DFT results

Compound & Space group & Case & experiment & Method & Volume [Å³ per atom] \\
\hline
rhombohedral Ge1 Pt4 Si3 & R3m, rhombohedral & - & - & GGA-PBEsol & 15.0 \\
Na2Ca2SbAs & Pmm2 & - & - & revTPSS & 28.2 \\
rhombohedral Mg2 O5 Zn3 & R3m, rhombohedral & at a pressure of 1.5 GPa & - & GGA-PBEsol & 11.7 \\
TaMnRuAl & F-43m & -1.5% biaxial strain in the (001) plane & - & LDA & 13.2 \\
TiVSi2 & Cmmm & at 4 GPa & - & RPBE & 13.7 \\
rock-salt HfB & - & - & - & GGA-PBE & 14.2 \\
trigonal Al1 N3 Y2 & P-3m1, trigonal & at a pressure of 3 GPa & - & GGA-PBE & 12.4 \\
LiNiPO4 & R-3 & - & LiNiPO4 (Pnma): volume = 9.81 Å³/atom (diffraction) & GGA-PBE & 11.3 \\
orthorhombic Mo1 N2 W1 & Pmma, orthorhombic & - & - & PET-OMat-S (machine-learned potential) & 10.1 \\
rhombohedral Be3 Hg2 S2 Se3 & R3m, rhombohedral & - & - & GGA-PBEsol & 20.0 \\
monoclinic Cd1 O8 W2 Zn1 & P2, monoclinic & under uniaxial strain of +1.5% in the [010] direction & - & PET-OMat-S (machine-learned potential) & 12.5 \\
orthorhombic Al1 Cu1 & Pmmn, orthorhombic & - & Al1 Cu1 (C2/m): volume = 14.03 Å³/atom (diffraction) & PET-MAD-S 1.6 (machine-learned potential) & 13.3 \\
orthorhombic Mg1 O4 Zn3 & Pmm2, orthorhombic & at a pressure of 10 GPa & - & GGA-PBE & 11.5 \\
Fe2Co2PtNi & Amm2 & - & - & MACE-MPA-0 (machine-learned potential) & 12.2 \\
alpha-PbO2-type GeO2 & Pbcn & - & GeO2 (P42/mnm): volume = 9.20 Å³/atom (diffraction) & GGA-PBEsol & 9.2 \\
tetragonal O6 Pb2 Sn1 Ti1 & P4mm, tetragonal & -1% isotropic strain within the (001) plane & - & r²SCAN & 13.2 \\
monoclinic Mg3 N8 W2 Zn3 & Pm, monoclinic & +1.5% isotropic strain within the (001) plane & - & SevenNet-l3i5 (machine-learned potential) & 13.2 \\
orthorhombic In1 N4 Sc3 & Fmmm, orthorhombic & - & - & SevenNet-l3i5 (machine-learned potential) & 11.9 \\
rhombohedral In2O3 & - & under uniaxial strain of -1.5% in the [0001] direction & unstrained In2O3 (R-3c): volume = 12.61 Å³/atom (diffraction) & PET-OMat-S (machine-learned potential) & 13.2 \\
Mo6PbS8 Chevrel phase & - & -1.2% isotropic strain within the (0001) plane & unstrained Mo6PbS8 (R-3): volume = 18.63 Å³/atom (diffraction) & GFN1-xTB (tight binding) & 19.5 \\
Ba2PbSnO6 & P4/mmm & +1.5% uniaxial strain along [100] & - & MACE-MPA-0 (machine-learned potential) & 15.7 \\
orthorhombic Ge1 O6 Si2 & C222, orthorhombic & - & - & r²SCAN & 14.6 \\
rhombohedral Al2 S1 Se1 & R3m, rhombohedral & - & - & vdW-DF-cx & 23.2 \\
rock-salt AgF & Fm-3m & - & volume = 14.89 Å³/atom (diffraction) & LDA & 13.7 \\